| Compound | Space group | System | measured | Theory | Theoretical electronic band gap [eV] |
|---|---|---|---|---|---|
| ZnNa2Se2 | P2_1/c, #14 | at the lattice parameters of Na2ZnS2 | unstrained ZnNa2Se2 (Ibam): band gap 2.9 eV (powder, diffuse reflectance) | HSE06@PBE | 2.9 |
| AlGa | R-3m, #166 | +3% (10-10) biaxial strain, out-of-plane dimension fixed | - | GGA-PBE | 0.0 |
| anti-Ruddlesden-Popper Ca4Sb2O | - | -2% isotropic strain within the (001) plane | - | GGA-PBEsol | 0.8 |
| LiHZnP2O7 | P-1, #2 | - | - | HSE06@PBE | 6.4 |